Simulation summary

Compound	Symmetry	System	Theory	Result	measured
InGa2PAs2(11-20) surface	P3m1, trigonal	8.1 Å film	PBEsol	conduction band minimum below the vacuum level 4.0 eV	-
tetragonal rutile tin dioxide	-	-	PW91	cell volume per atom 13 Å³ per atom	volume = 11.91 Å³/atom (diffraction)
IrPtSi2	P21/m	(001) surface, 6.1 Å film	MACE-MPA-0 (machine-learned potential)	surface energy γ 1.6 J m-2	-
ordered Hf0.5Ti0.5O2(010) surface	P2_1/m, monoclinic	5.5 Å film	PBEsol	conduction band minimum below the vacuum level 3.8 eV	-